Formula	Symmetry	System	expt.	Functional	Remark	low-frequency dielectric constant
YLaO3	#164	(0001) plane strained biaxially by +3.6%	YLaO3 (Pnma): static permittivity 29 (film, La2O3 and Y2O3 combined 1:1)	DFT-LDA	-	28.9
layered hexagonal ScN	-	-	ScN (Fm-3m): static permittivity 29.5 (film, spectroscopic ellipsometry)	DFT (PBE)	doubtful	34.9
anatase-type ZrO2	-	-	ZrO2 (phase not stated): static permittivity 25 (gate dielectric)	DFT (PBE)	-	16.8
PtPdI4	#7	-	-	DFT (PBEsol)	doubtful	18.0
alpha-Si3N4	#159	-	static permittivity 7.68 (α, CVD, at 35 GHz, density 3.15 g/cm3)	r²SCAN+D3(BJ)-ATM	-	7.7
Cs4HfGeCl12	R-3m	-	-	DFT (PBEsol)	-	6.3
Cs2O	#166	-	-	DFT (PBE)	doubtful	12.1
InSc2YN4	#119	uniaxial strain ∥ [001]: -2%	-	DFT (PBEsol)	doubtful	85.7